DFT results

Formula, Symmetry, Case, expt., Functional, Remark, Result
tetragonal BiTi₂LaO₆, "I4mm, tetragonal", -, -, DFT-PBEsol, doubtful: two programs disagree under PBEsol, average DOS within approximately ±0.2 eV of the Fermi level 0.403 states/eV per atom
trigonal CuZr₂AsP, "P3m1, trigonal", at 2.5 GPa, -, r2SCAN+SOC, -, average DOS within approximately ±0.2 eV of the Fermi level 0.462 states/eV per atom
V2Ta5, I4/mmm, on the lattice of Zr2Ta5, -, DFT-PBEsol, -, average DOS within approximately ±0.2 eV of the Fermi level 1.681 states/eV per atom
orthorhombic Pb₂IrCa, "Cmcm, orthorhombic", "+2% biaxial strain in the (001) plane, other dimensions held", -, SG4, -, average DOS within approximately ±0.2 eV of the Fermi level 0.540 states/eV per atom
tetragonal ScCeSi, "I4/mmm, tetragonal", -, "ScCeSi (P-1): ordered moment 1.51 μB (for Ce, 1.5 K, neutron powder diffraction)", PBEsol+SOC, -, average DOS within approximately ±0.2 eV of the Fermi level 3.165 states/eV per atom; largest atomic spin magnetic moment 0.588 μB; largest absolute orbital contribution to an atom's magnetic moment 0.423 μB
monoclinic In₂Cd₄Ca₃, "C2/m, monoclinic", on the lattice of Ca3Ag4In2, -, DFT-PBEsol, -, average DOS within approximately ±0.2 eV of the Fermi level 0.396 states/eV per atom
TaVSi2As2, P4mm, -, -, DFT-PBEsol, -, average DOS within approximately ±0.2 eV of the Fermi level 0.260 states/eV per atom
TaMoN, P4/nmm, +2% uniaxial strain along [001], -, vdW-DF3-opt2, -, average DOS within approximately ±0.2 eV of the Fermi level 0.264 states/eV per atom
tetragonal Tl₂AsBi, "I4̄2d, tetragonal", on the lattice of In2AsBi, -, DFT-PBEsol, -, average DOS within approximately ±0.2 eV of the Fermi level 0.131 states/eV per atom
MnNi5, Cmmm, -, -, DFT-PBEsol, -, average DOS within approximately ±0.2 eV of the Fermi level 1.177 states/eV per atom; spin polarisation in the vicinity of the Fermi level -20.23 %; largest atomic spin magnetic moment 3.064 μB
tetragonal CuMnYP₂, "I4̄m2, tetragonal", -, -, DFT-PBEsol, not the ground state, average DOS within approximately ±0.2 eV of the Fermi level 0.567 states/eV per atom; spin polarisation in the vicinity of the Fermi level -32.98 %; largest atomic spin magnetic moment 1.557 μB
tetragonal Bi₄MgPd₃Sr₂, "P4̄m2, tetragonal", -, -, LDA (VWN), doubtful, average DOS within approximately ±0.2 eV of the Fermi level 0.348 states/eV per atom
VSn, P6/mmm, -, -, r2SCAN-L, -, average DOS within approximately ±0.2 eV of the Fermi level 0.811 states/eV per atom
cubic triuranium silicide, "Pm3̄m, cubic", -, -, DFT-r2SCAN, -, average DOS within approximately ±0.2 eV of the Fermi level 1.722 states/eV per atom; Fermi-surface average of v_F 2.266 10⁵ m/s; relative energy vs. the Fmmm polymorph 28.83 meV/atom
NbAu2Zn, Fm-3m, -, -, DFT-PBEsol, -, average DOS within approximately ±0.2 eV of the Fermi level 0.610 states/eV per atom; Fermi-surface average of v_F 4.324 10⁵ m/s
tetragonal Mn₂WGe, "P4/mmm, tetragonal", +0.75% biaxial strain in the (001) plane, -, DFT-r2SCAN, -, average DOS within approximately ±0.2 eV of the Fermi level 0.309 states/eV per atom; Fermi-surface average of v_F 4.154 10⁵ m/s; strain-induced change in total energy 2.059 meV/atom; average in-plane stress (tensile positive) 3.598 GPa
hexagonal tantalum phosphide, "P6₃/mmc, hexagonal", -, -, DFT (LDA), -, average DOS within approximately ±0.2 eV of the Fermi level 0.435 states/eV per atom; Fermi-surface average of v_F 5.571 10⁵ m/s; G_Hill 40.33 GPa; VRH-averaged elastic modulus E 112.0 GPa; single-crystal elastic constant C11 238.6 GPa; single-crystal elastic constant C12 213.8 GPa
cubic Sc₆Mg₂O, "Fm3̄m, cubic", at 6 GPa, -, DFT-r2SCAN, -, average DOS within approximately ±0.2 eV of the Fermi level 0.873 states/eV per atom
Zr2VS4Se2, Cm, -, -, r2SCAN+D3(BJ), -, average DOS within approximately ±0.2 eV of the Fermi level 0.338 states/eV per atom; spin polarisation in the vicinity of the Fermi level 85.54 %; largest atomic spin magnetic moment 1.332 μB
tetragonal Cd₄PbTe₅, "I4/mmm, tetragonal", -, -, DFT-PBEsol, doubtful, average DOS within approximately ±0.2 eV of the Fermi level 0.412 states/eV per atom
orthorhombic Ti₃C₂N, "Immm, orthorhombic", at 9 GPa, -, AM05, -, average DOS within approximately ±0.2 eV of the Fermi level 0.256 states/eV per atom
rhombohedral Al₂Mo₅C₃, "R3̄m, rhombohedral", -, -, DFT-r2SCAN, -, average DOS within approximately ±0.2 eV of the Fermi level 0.636 states/eV per atom
Hf2CSe, P63/mmc, +2.4% biaxial strain in the (0001) plane, -, HSE03, -, average DOS within approximately ±0.2 eV of the Fermi level 0.147 states/eV per atom
GeSnO2Br2, P4mm, -, -, rev-vdW-DF2, -, average DOS within approximately ±0.2 eV of the Fermi level 0.539 states/eV per atom